Calculated properties

At the MACE-MPA-0 (machine-learned potential) level, SnSi5C6 (P3m1, #156) (+1.2% (0001) biaxial strain) shows an energy relative to the unstrained cell of 4.600 meV/atom and a mean in-plane stress, positive in tension of 5.312 GPa.

At the DFT-r2SCAN level, FeCo2Pd (Pmmm, #47) shows a density of states within about 0.2 eV of the Fermi level of 0.855 states/eV per atom, a mean Fermi velocity of 3.209 10⁵ m/s, a spin polarisation near the Fermi level of -68.16 % and a largest spin moment on one atom of 2.867 μB.

At the DFT-PBEsol level, TiTaNb2Co4 (Amm2, #38) (uniaxial strain ε = -1.6% along [001]) shows a density of states within about 0.2 eV of the Fermi level of 0.907 states/eV per atom, an energy relative to the unstrained cell of 1.849 meV/atom and a uniaxial stress, positive in tension of -2.785 GPa.

According to DFT-PBE, InPS4 (I-4, #82) (under an applied pressure of 2 GPa) has a lattice constant a of 5.607 Å, a lattice constant c of 9.060 Å, a density of 3.195 g/cm³, a mean distance to the nearest neighbour of 2.127 Å, a shortest distance from P to its first shell of neighbours of 2.052 Å and a longest distance from P to its first shell of neighbours of 2.052 Å. In the lab, InPS4 (I-4) at ambient pressure shows a = 5.6, c = 9.02 Å (structure determination). In the lab, InPS4 (tetragonal, I-4) at ambient pressure shows a density of 3.177 g/cm³ (calculated from X-ray cell).

At the DFT-PBEsol level, Zn2SeTe (P3m1) (-0.5% biaxial strain in the (11-20) plane) shows a lowest optical phonon at the zone centre (negative if imaginary) of 42.91 cm⁻¹.

At the GFN1-xTB (tight binding) level, zinc-blende SnGe shows a shear modulus (Hill average) of 22.66 GPa, a Young's modulus (Hill average) of 60.90 GPa, an energy relative to the P3m1 structure of -50.60 meV/atom, a Poisson's ratio (Hill average) of 0.344, a Vickers hardness (empirical estimate) of 3.422 GPa and a longitudinal speed of sound in a polycrystal of 4.117 km/s.

At the DFT-PBEsol level, Sr2HfZrO6 (I4/m, #87) (-0.8% (001) biaxial strain) shows a lattice constant a of 5.680 Å, a lattice constant c of 8.325 Å, a density of 6.689 g/cm³, a mean distance to the nearest neighbour of 2.166 Å, a shortest distance from Zr to its first shell of neighbours of 2.075 Å and a longest distance from Zr to its first shell of neighbours of 2.092 Å.

At the DFT-PBEsol level, HfMoCSi (R3m, #160) shows a volume of 14 Å³ per atom.